formula & symmetry & functional & remark & volume [Å³/atom] & experiment \\
\hline
L12 CrPt$_3$ & Pm$\bar{3}$m, cubic & vdW-DF3-opt2 & - & 14.7 & volume 14.52 Å³/atom (diffraction) \\
spinel CdIn$_2$O$_4$ & - & HSE06 & - & 13.9 & volume 13.75 Å³/atom (diffraction) \\
Mn$_2$Al$_3$Si$_3$O$_{11}$(OH)$_3$ & P2$_1$/m, monoclinic & LAK & - & 9.2 & volume 9.33 Å³/atom (diffraction) \\
hcp Tl & - & MS2 & - & 28.5 & volume 28.57 Å³/atom (297 K, diffraction) \\
LiEuPSe$_4$ & Ama2, orthorhombic & B3LYP & - & 30.2 & - \\
BaSn$_2$S$_5$ & Pccn, orthorhombic & vdW-DF3-opt2 & - & 25.2 & volume 25.21 Å³/atom (293 K, diffraction) \\
Na$_2$Ti$_2$Sb$_2$O & I4/mmm, tetragonal & BLYP & - & 21.5 & volume 20.40 Å³/atom (diffraction) \\
EuIn2As2 & P63/mmc & r2SCAN+D3 & - & 27.3 & volume 27.42 Å³/atom (90 K, diffraction) \\
tetragonal Mo5Si3 & I4/mcm & BEEF-vdW & - & 14.4 & volume 14.17 Å³/atom (diffraction) \\
srebrodolskite (Ca$_2$Fe$_2$O$_5$) & - & optB86b-vdW & - & 12.3 & volume 12.40 Å³/atom (diffraction) \\
Ruddlesden-Popper Sr$_2$TiO$_4$ & I4/mmm, tetragonal & vdW-DF2 & - & 14.5 & volume 13.58 Å³/atom (diffraction) \\
alpha-TiPd & - & LAK & - & 16.3 & TiPd (Pm-3m): volume 16.08 Å³/atom (diffraction) \\
alpha-NbO$_2$ & I4$_1$/a, tetragonal & optB86b-vdW & - & 11.8 & volume 11.68 Å³/atom (diffraction) \\
Na2In2SiS6 & Cc & BEEF-vdW & - & 26.1 & volume 24.43 Å³/atom (293 K, diffraction) \\
Na$_2$B$_8$O$_{13}$ & P2$_1$/c, monoclinic & vdW-DF2 & - & 10.9 & volume 10.60 Å³/atom (diffraction) \\
TaCl$_5$ & C2/m, monoclinic & RPBE & it relaxed far from the starting structure & 42.4 & volume 26.38 Å³/atom (193 K, diffraction) \\